Compound & Symmetry & System & experiment & Functional & Remark & Result \\
\hline
K$_2$P$_4$S$_{11}$ & P1 & - & - & r2SCAN+rVV10 & - & total magnetic moment per atom 0.00 Bohr magnetons per atom \\
AgAsSe2 & R-3m & - & AgAsSe2 (phase not stated): formation enthalpy -54.4 kJ/mol (298 K, EMF) & r2SCAN+rVV10 & - & ΔE$_f$ -0.10 eV atom⁻¹ \\
Np$_2$S$_2$Se$_3$ & P4$_2$/mcm & - & - & r²SCAN & - & ΔE$_f$ -1.47 eV atom⁻¹ \\
FeO$_4$Ru & P2$_1$/c & - & - & r²SCAN & - & calculated density 5.91 g cm⁻³; energy above the convex hull of competing phases -6 meV per atom; cohesive energy per atom 5.05 eV atom⁻¹ \\
BF$_5$HNa & Cc & - & - & r²SCAN & - & computed band gap E$_g$ 8.73 eV \\
Cu$_2$InTi$_2$ & P4/mbm & no spin & - & r²SCAN & - & ΔE$_f$ -0.17 eV atom⁻¹ \\
KNbF6 & Cmcm & - & KNbF6 (P-4c2): volume 16.85 Å³/atom (diffraction) & GGA-PBE & - & average volume per atom 27.5 Å³ per atom \\
KPt2Se3 & R-3m & - & - & r²SCAN & - & calculated density 7.16 g cm⁻³; energy above the convex hull of competing phases -58 meV per atom; cohesive energy per atom 4.05 eV atom⁻¹ \\
O$_3$SiSr$_3$ & I$\bar{4}$2m & - & - & r²SCAN & - & total magnetic moment per atom 0.00 Bohr magnetons per atom \\
AuCs$_2$NiO$_4$ & C2/m & - & - & r2SCAN+U & the magnetic order is undecided & total magnetic moment per atom 0.12 Bohr magnetons per atom \\
Rh$_2$Sb & Pnma & - & - & r²SCAN & - & ΔE$_f$ -0.37 eV atom⁻¹ \\
Cl$_3$Lu$_2$N & C2/c & - & - & GGA-PBE & - & average volume per atom 23.4 Å³ per atom \\
Se$_5$SnTl$_2$ & I4/mcm & - & - & r²SCAN & - & ΔE$_f$ -0.34 eV atom⁻¹ \\
ordered NaBr$_{0.25}$Cl$_{0.75}$ & Pm$\bar{3}$m & - & - & r2SCAN0 & - & computed band gap E$_g$ 7.38 eV \\
CaMn$_4$O$_8$ & Cm & - & - & r²SCAN & - & ΔE$_f$ -2.28 eV atom⁻¹ \\
AgCdTe$_2$Tl & I$\bar{4}$m2 & - & - & HSE & - & computed band gap E$_g$ 1.02 eV \\